HfO8W2 (space group No. 164) was studied in r2SCAN+rVV10, where its cell volume per atom equals 15.4 Å^3/atom.

F12Sb2Sr (space group No. 5) was studied in r2SCAN+rVV10, where its cell volume per atom equals 14.9 Å^3/atom.

Within r²SCAN, a disordered solid solution of FexPb1−xPt3 (x = 0.5) (space group No. 221) is found to have a cell volume per atom of 16.0 Å^3/atom.

Within r²SCAN, ilmenite-type O3TiZn (space group No. 148) is found to have a cell volume per atom of 10.3 Å^3/atom.

BiIn3Te (space group No. 11) was studied in r2SCAN+rVV10, where its cell volume per atom equals 31.9 Å^3/atom.

Within r²SCAN, a disordered solid solution of YxSr1−xGe (x = 0.5) (space group No. 63) is found to have a cell volume per atom of 25.5 Å^3/atom.

Al5C3N (space group P63mc) was studied in r²SCAN, where its cell volume per atom equals 11.3 Å^3/atom. Measurements on it find a volume of 11.22 Å³/atom (diffraction).

Within r²SCAN, a disordered solid solution of ZrxNb1−xO2 (x = 0.625) (space group No. 14) is found to have a cell volume per atom of 11.5 Å^3/atom.